## CO2 [P42/mnm]
r²SCANh results
calculated electronic band gap: 8.09 eV

## ZnTe [P6422], -2.4% uniaxial strain along [1-100]
evGW0@r²SCAN results
calculated electronic band gap: 1.49 eV
experiment: unstrained ZnTe (F-43m): band gap 2.2 eV (approximate)

## trigonal GeSi7 [P3m1], (10-10) biaxial strain, ε = -1.5%
hybrid DFT (HSE06) results
calculated electronic band gap: 0.70 eV

## orthorhombic Pb2MgSSe2 [Imm2]
hybrid DFT (HSE06) results
calculated electronic band gap: 1.01 eV

## 1T-PdSe2 [P-3m1], at 15 GPa
hybrid DFT (HSE06) results
calculated electronic band gap: 0.00 eV
experiment: PdSe2 (layered pentagonal, Pbca) at ambient pressure: band gap 0.5 eV (optical transmission and reflection)

## rhombohedral CsKBr2 [R-3m], at a pressure of 3 GPa
hybrid DFT (HSE06) results
calculated electronic band gap: 5.85 eV

## tetragonal K3RbSr4Bi4 [I4mm]
PBEsol+D3(BJ) results
calculated electronic band gap: 0.60 eV

## PtCoO2 delafossite, +1.5% shear deformation between [1-100] and [11-20]
hybrid DFT (HSE06) results
calculated electronic band gap: 0.00 eV
experiment: unstrained PtCoO2 (delafossite 3R, R-3m): band gap 0 eV (metallic, no gap)